Simulation summary

DFT-r2SCAN predicts that Pb2MnHfO6 [No. 146] has a mean atomic volume of 12 Å³ per atom.
DFT-r2SCAN predicts that BaCaCu [No. 11] has a mean atomic volume of 38 Å³ per atom.
DFT-PBE predicts that LuCuSn [No. 186] has a mean atomic volume of 21 Å³ per atom.
DFT-r2SCAN predicts that HgCdSe2 [No. 115] has a mean atomic volume of 29 Å³ per atom.
r2SCAN+rVV10 predicts that CoMnS2 [No. 26] has a mean atomic volume of 19 Å³ per atom.
r2SCAN+rVV10 predicts that AlMoCl6 [P-31m] has a mean atomic volume of 23 Å³ per atom.
DFT-r2SCAN gives NpPt2Si2 [No. 139] a mean atomic volume of 18 Å³ per atom.
r2SCAN+rVV10 predicts that AuInP2 [No. 20] has a mean atomic volume of 28 Å³ per atom.
DFT-r2SCAN gives Gd2Cu10P7 [No. 164] a mean atomic volume of 15 Å³ per atom.
DFT-r2SCAN predicts that Ba2ZnB6O12 [No. 148] has a mean atomic volume of 11 Å³ per atom. Measurements on Ba2ZnB6O12 (P-1) find a volume of 12.31 Å³/atom (diffraction).
DFT-HSE06 predicts that RbCaHfF7 [No. 63] has a mean atomic volume of 17 Å³ per atom.
HSEsol predicts that Rb2CuRhCl6 [No. 15] has a mean atomic volume of 26 Å³ per atom.
DFT-PBEsol predicts that AgCa2YSe4 [No. 139] has a mean atomic volume of 24 Å³ per atom.
r2SCAN+U gives Ba2MnOF5 [No. 65] a mean atomic volume of 15 Å³ per atom.
r2SCAN+U predicts that Sr2AlUO6 [No. 225] has a mean atomic volume of 13 Å³ per atom.
DFT-HSE06 predicts that SrCdO2 [No. 65] has a mean atomic volume of 15 Å³ per atom.
r2SCAN+U gives SrCaMn2O6 [No. 11] a mean atomic volume of 11 Å³ per atom.
DFT-PBE gives BaCrHO2 [Cmcm] a mean atomic volume of 13 Å³ per atom.
r2SCANh predicts that Ra2AcNbO6 [No. 12] has a mean atomic volume of 17 Å³ per atom.
DFT-r2SCAN gives CsCdSb [No. 129] a mean atomic volume of 37 Å³ per atom.
DFT-r2SCAN predicts that γ-CsPbI3 [Pnma] has a mean atomic volume of 47 Å³ per atom. As measured, it has a volume of 44.39 Å³/atom (293 K, diffraction).
HSEsol gives CsSnCl3 [No. 160] a mean atomic volume of 35 Å³ per atom. When CsSnCl3 (Pm-3m) is measured, the volume is 33.35 Å³/atom (diffraction).
DFT-r2SCAN gives Tl2CdSnS4 [No. 51] a mean atomic volume of 24 Å³ per atom.
r2SCAN+rVV10 predicts that GdHBr [No. 166] has a mean atomic volume of 21 Å³ per atom.